According to HSE06, the (100) face of tetragonal Pb3SnSe4 (I4/mmm, no. 139) (film thickness 15.2 Å) has a calculated electronic band gap of 0.70 eV.
At the HSE06 level, the (110) face of cubic CdPo (F-43m, no. 216) (film thickness 14.2 Å) shows a calculated electronic band gap of 1.03 eV.
According to HSE06, the (110) surface of RhNi4Al5 (P4/mmm) (8.2 Å film) has a calculated electronic band gap of 0.00 eV.
According to r²SCAN0, orthorhombic Hg3SSe2 (Cmc21, no. 36) has a calculated electronic band gap of 0.36 eV.
At the HISS level, the (110) face of monoclinic BaAg3Sb2 (C2/m, no. 12) (film thickness 4.4 Å) shows a calculated electronic band gap of 0.40 eV.
At the rev-vdW-DF2 level, rhombohedral MnS2 (R-3m, no. 166) shows a calculated electronic band gap of 0.00 eV. In the lab, MnS2 (Pa-3) shows a band gap of 2.0 eV (approximate value quoted from Zhou et al.).
At the HSE06 level, the (10-10) face of hexagonal BaPd2Ga (P63/mmc, no. 194) (film thickness 7.6 Å) shows a calculated electronic band gap of 0.00 eV.
According to HSE06, rhombohedral CaSbF6 (R-3, no. 148) has a calculated electronic band gap of 0.00 eV.